crystal & symmetry & system & functional & remark & result & experiment \\
\hline
scheelite HfGeO$_{4}$ & - & +3% biaxial strain in the (001) plane & PET-OMAD-S+D3(BJ) (machine-learned potential) & - & volume 10 Å³ per atom & unstrained HfGeO4 (I41/a): volume = 10.34 Å³/atom (diffraction) \\
Li$_{2}$BiNbO$_{6}$ & P4/m & - & LDA (VWN) & - & density of states within about 0.2 eV of the Fermi level 0.030 states/eV per atom & - \\
Fe$_{9}$PtPdNi & Amm2 & -4.5% biaxial strain in the (100) plane, other dimensions held & PBEsol & doubtful & energy relative to the unstrained cell 52.11 meV/atom & - \\
SiGe & P2$_{1}$/m & +1% biaxial strain in the (001) plane & PBEsol & without LO-TO splitting & highest zone-center phonon frequency 478 cm⁻¹ & Si0.5Ge0.5 (diamond-type random alloy, Fd-3m): highest zone-centre phonon = 490 cm⁻¹ (film, 300 K, Raman scattering) \\
Hf$_{3}$ZrO$_{8}$ & P$\bar{4}$2m & -0.75% biaxial strain in the (001) plane & r2SCAN+SOC & - & computed band gap 5.1 eV & - \\
PrYAl$_{4}$ & F$\bar{4}$3m & - & PBE & - & lattice constant a 7.947 Å; density 4.471 g/cm³; mean distance to the nearest neighbour 2.969 Å; shortest distance from Al to its first shell of neighbours 2.806 Å; longest distance from Al to its first shell of neighbours 2.813 Å & - \\
LiBaAs & P$\bar{6}$m2 & +1.2% biaxial strain in the (0001) plane & PBE & - & lowest optical phonon at the zone centre (negative if imaginary) 72.84 cm⁻¹ & - \\
Hg$_{4}$ZnSe$_{5}$ & R3m & -2% uniaxial strain along [0001] & Stillinger-Weber (force field) & - & energy relative to the unstrained cell 2.076 meV/atom; uniaxial stress, positive in tension -1.227 GPa & - \\
Ge$_{3}$Si$_{13}$ & Cm & +2% uniaxial strain along [100] & r²SCAN & - & computed band gap 0.6 eV & - \\
HfTiVN$_{3}$ & I4mm & +1% biaxial strain in the (001) plane & optB88-vdW & - & density of states within about 0.2 eV of the Fermi level 0.541 states/eV per atom & - \\
L10 PdZn & P4/mmm & - & RPBE & - & volume 15 Å³ per atom & volume = 14.06 Å³/atom (diffraction) \\
wurtzite GaN & P6$_{3}$mc & +1.5% biaxial strain in the (0001) plane & GW (G0W0 from PBE) & - & computed band gap 2.9 eV & unstrained GaN (P63mc): band gap = 3.39 eV (300 K) \\
SrCdF4 & P4/mmm & - & PBEsol & - & hole mass (harmonic mean over directions) 2.094 m_e & - \\
Ca$_{2}$TiSnO$_{6}$ & P4/mmm & - & BLYP+U & - & computed smallest direct gap 2.813 eV & - \\
Fe2PtNi & Pmmm & - & r²SCAN & - & density of states within about 0.2 eV of the Fermi level 0.579 states/eV per atom; mean Fermi velocity 4.706 10⁵ m/s; spin polarisation near the Fermi level -56.60 %; largest spin moment on one atom 3.185 μB & - \\
Pb$_{2}$AlNbO$_{6}$ & Pmm2 & - & MACE-MPA-0 (machine-learned potential) & without LO-TO splitting & highest zone-center phonon frequency 651 cm⁻¹ & - \\